| crystal | space group | case | method | remark | result |
|---|---|---|---|---|---|
| Ni₂GeTe | P3m1, no. 156 | - | r2SCAN | - | volume 18 Å^3/atom |
| TiV₂ZnC₂ | P-6m2, no. 187 | He interstitial | r2SCAN | - | single-atom helium binding energy in the host -1.57 eV; excess volume of the cell with one added He atom over the pristine cell 4.9 Å³; change in the cell's net magnetic moment due to a single helium interstitial 0.00 μ_B |
| Pd₃Te | I-4, no. 82 | - | r2SCAN | - | calculated density 10.66 g/cm³; energy above the lowest-energy combination of other phases 35 meV/atom; E_coh per atom 3.88 eV atom⁻¹; N(E_F) 0.35 per eV per atom |
| Dy₁₅Mg₂I₁₅Cl₃₂(201) slab | P1, no. 1 | - | r²SCAN+rVV10 | may be polar | surface energy γ 0.1 J m⁻² |
| PdIn2O4 | Immm | - | r²SCAN+rVV10 | - | B_0 165 GPa |
| gadolinium oxyhydride | F-43m, no. 216 | - | an estimate of Ce³⁺'s light (PBEsol ΔSCF and a learned potential's force constants, scaled to measurement) | - | estimated E_em (Ce³⁺, 5d→4f) 2.32 eV |
| In₁₇N₁₂ | R3m, no. 160 | - | r²SCAN+rVV10 | - | volume 17 Å^3/atom |
| SrLa₇Cr₄Ru₄O₂₄ | P1, no. 1 | - | r2SCAN | - | calculated density 7.05 g/cm³; energy above the lowest-energy combination of other phases 21 meV/atom; E_coh per atom 6.16 eV atom⁻¹; N(E_F) 0.07 per eV per atom |
| MgAlO(BO₃) | Pnma, no. 62 | - | r2SCAN | - | ΔE_f -3.0 eV atom⁻¹ |
| CaHf₇S₁₂ | C2/m, no. 12 | compare: mixture | LDA | - | calculated LDA band gap 0.00 eV |
| iron monoaluminide(103) slab | Imma, no. 74 | - | r2SCAN | - | surface energy γ 2.0 J m⁻² |
| GaAlSe₃(10-11) slab | P31c, no. 159 | - | r²SCAN+rVV10 | may be polar | surface energy γ 0.6 J m⁻² |
| Ca2TaO4 | Pbca | (111) surface | r2SCAN | - | surface energy γ 0.7 J m⁻² |
| LiAg₂GaF₆ | P2₁/c, no. 14 | - | G0W0 from r²SCAN | - | calculated E_g,dir − E_g (G0W0, no excitonic effects) 0.00 eV |
| Ac₅Sc₂Nb₃Te₅ | I4/mmm, no. 139 | - | r²SCAN+rVV10 | - | net magnetization 0.0 μB/atom |
| HfZrOsAu₂ | I4mm, no. 107 | - | r2SCAN | - | calculated density 15.76 g/cm³; energy above the lowest-energy combination of other phases 124 meV/atom; E_coh per atom 5.96 eV atom⁻¹; N(E_F) 0.50 per eV per atom |